Formula, Symmetry, Functional, Average volume per atom [Å³ per atom], lab value
Mg2SrO3, P-3m1, r2SCAN, 11.7, -
KHf2(PO4)3, R-3c, r2SCAN, 14.6, -
InCu6Ge, P-6m2, r²SCAN+rVV10, 13.0, -
niobium tin carbide MAX phase, -, r2SCAN, 15.9, -
alpha-strontium monoaluminate, -, r²SCAN+rVV10, 13.5, volume = 13.71 Å³/atom (diffraction)
Sn2CuSb3, P3m1, r2SCAN, 28.0, -
CoMoP2, P6_3/mmc, r2SCAN, 13.1, -
YZr5N6, P-3m1, r2SCAN, 12.4, -
TaY4N5, I4, r2SCAN, 13.7, -
Na2SeO3 (disodium selenite), P2_1/c, r²SCAN+rVV10, 13.4, "volume = 14.03 Å³/atom (293 K, diffraction)"
Sc4O4Se3, Amm2, r2SCAN, 15.3, -
LaWN3, R3c, r2SCAN, 13.0, -